formula	space group	case	method	remark	result	experiment
KMo2AgC2	P-6m2	+1.5% uniaxial strain along [0001]	PBE	-	density of electronic states g(E) within roughly 0.2 eV on either side of the Fermi level 0.661 states/eV per atom; energy relative to the unstrained structure 1.605 meV/atom; σ_uniaxial (tensile > 0) 2.405 GPa	-
Al4PAs3	Pc	-	MACE-MPA-0 (machine-learned potential)	without LO-TO splitting	highest Γ-point phonon frequency 388 cm⁻¹	-
SnMgO2	-	2D sheet	MACE-MPA-0 (machine-learned potential)	-	formation enthalpy -1.85 eV/atom	-
Ge11Si	Cm	-	r2SCAN	-	formation enthalpy 0.00 eV/atom	-
InGa2AlO6	R3	-1.5% uniaxial strain along [1-100]	MACE-MPA-0 (machine-learned potential)	-	energy relative to the unstrained structure 1.797 meV/atom; σ_uniaxial (tensile > 0) -3.720 GPa	-
Heusler GaMnCo2	Fm-3m	-	r2SCAN	-	net magnetic moment μ 1.10 μB/atom	saturation moment per atom 1.012 μB (L21 full Heusler (Cu2MnAl type), magnetometry)
In6P5As	C222	biaxial ε∥ = -2.4%, (001) plane	r2SCAN	-	electron effective mass 0.07 m0	-
Ti3Mn	Cmmm	-	PBE	-	formation enthalpy -0.01 eV/atom	-
SiO2	Pna21	-0.75% uniaxial strain along [001]	PBE	-	cell volume per atom 15.3 Å^3/atom	unstrained SiO2 (P3121): volume 12.58 Å³/atom (diffraction)
SnTiBa2O6	Amm2	+2% uniaxial strain parallel to [001]	PBE	-	energy relative to the unstrained structure 2.590 meV/atom; σ_uniaxial (tensile > 0) 3.134 GPa	-
cubic gallium(III) arsenide	-	-3% uniaxial strain parallel to [001]	MACE-MPA-0 (machine-learned potential)	-	frequency of the lowest Γ-point optical mode (negative values denote imaginary frequencies) 247.5 cm⁻¹	-
tin carbide (SnC)	P3m1	-	PET-OMAD-S (machine-learned potential)	-	formation enthalpy 0.75 eV/atom	-